We ran r2SCAN meta-GGA on Cs2KInBr4 (space group I4/mmm) and found that its cell volume per atom is 43.2 Å3/atom.

We ran MACE-MPA-0 (machine-learned potential) on WMo (space group P4/nmm) and found that its cell volume per atom is 15.9 Å3/atom.

We ran r2SCAN meta-GGA on Sc4ZrN4 (space group I4/m) and found that its cell volume per atom is 12.9 Å3/atom.

When Ga5Sb2AsSe3 (space group Pmm2) is calculated with PET-OMAD-S (machine-learned potential), the cell volume per atom is 26.5 Å3/atom.

When HfZrO (space group P3m1) is calculated with DFT (PBEsol), the cell volume per atom is 15.4 Å3/atom.

In experiments on CuAlSe2 (I-42d), the volume is 21.54 Å³/atom (diffraction). When chalcopyrite CuAlSe2 (space group I-42d) is calculated with SCAN, the cell volume per atom is 21.5 Å3/atom.

As measured, Li3As (P63/mmc) has a volume of 16.27 Å³/atom (diffraction). When Li3As (space group Immm) is calculated with r2SCAN meta-GGA, the cell volume per atom is 14.2 Å3/atom.

We ran DFT (PBEsol) on Sr3Pd3GaSn2 (space group Amm2) and found that its cell volume per atom is 23.0 Å3/atom.

We ran r2SCAN+rVV10 on VHf2Se4S2 (space group C2/m) and found that its cell volume per atom is 22.8 Å3/atom.

We ran r2SCAN meta-GGA on CaSnN2 (space group R-3m) and found that its cell volume per atom is 13.1 Å3/atom.

When Ca4SO3Cl4 (space group C2) is calculated with rev-vdW-DF2, the cell volume per atom is 21.1 Å3/atom.

When Ti2Nb3Ru5 (space group C2/m) is calculated with r2SCAN meta-GGA, the cell volume per atom is 15.2 Å3/atom.